Calculated properties

Calculations on HfCrFe2 (P4/mmm) with DFT-PBEsol yield an a-axis lattice constant of 2.800 Å and a unit-cell parameter c of 6.465 Å. Calculations on TiW3Ge8 (Pm) with PET-MAD-S 1.6 (machine-learned potential) yield an E_f of 0.0 eV atom⁻¹. Calculations on Si2GeO6 (C2) with WC (remark: doubtful: it includes the strain energy of another functional's geometry) yield a ΔH_mix relative to SiO2 (P3221) and GeO2 (P3221) of 10.67 meV per atom. With DFT-PBEsol, we obtain for a neutral Be-on-Ge antisite in BeGePAs (R3m) (28-atom cell) an average outward displacement of the defect's nearest neighbors of -0.164 Å and a maximum host-atom displacement Δr_max of 0.228 Å. Calculations on a Ga substitutional on Si (GaSi) (site 1 of 3) in ZrSiC2 (P3m1) (11.1% Ga-doped) with DFT-PBE (remark: doubtful) yield a net spin magnetization integrated over the cell of 0.294 μB and a highest spin magnetic moment among all atomic sites of 0.021 μB. Calculations on Si-I with rev-vdW-DF2 yield an average volume per atom of 20 Å³/atom. When it is measured, the volume is 20.02 Å³/atom (298 K, diffraction). With MS2, we obtain for a (0001) slab of Hf (P6/mmm) (film thickness 16.2 Å) an E_vac − EF of 3.3 eV. As measured, Hf (hcp, P63/mmc) has a work function of 3.9 eV (photoemission). Calculations on ordered Zr0.75Hf0.25O2 (Pmm2) with DFT-PBEsol yield a calculated widest band gap in the vicinity of the Fermi level of 4.087 eV and a calculated occupied-unoccupied gap of 4.087 eV. Calculations on neutral W on the Mo site (WMo) in WMoS2Te2 (P3m1) (supercell of 24 atoms) with HSE06@PBE yield a calculated widest band gap in the vicinity of the Fermi level of 0.848 eV and a calculated occupied-unoccupied gap of 0.848 eV. With DFT-PBE, we obtain for a neutral Cu interstitial in SnGeSi8 (R3m) (30-atom cell) a maximum host-atom displacement Δr_max of 0.051 Å. With DFT-PBEsol, we obtain for TaMoC2 (P-6m2) an average volume per atom of 11 Å³/atom. With DFT (LDA), we obtain for the (11-20) surface of HfC (P63mc) (5.7 Å film) an electron affinity of 3.4 eV. With DFT (LDA), we obtain for a (110) slab of Heusler NbRu2Al (film thickness 8.7 Å) a calculated bandgap energy of 0.0 eV. With DFT-PBEsol, we obtain for a freestanding sheet of PtPdSe2S2 (Pc) (1 monolayer) (remark: doubtful: it includes the strain energy of another functional's geometry) an E_f of -0.2 eV atom⁻¹. Calculations on ordered Al0.75In0.25N (Pm-3m) with LAK (remark: doubtful: it includes the strain energy of another functional's geometry) yield a ΔH_mix relative to AlN (Fm-3m) and InN (Fm-3m) of 311.8 meV per atom. With Vashishta (force field), we obtain for wurtzite InP (P6_3mc) an average volume per atom of 26 Å³/atom. In experiments on InP (F-43m), the volume is 25.41 Å³/atom (diffraction).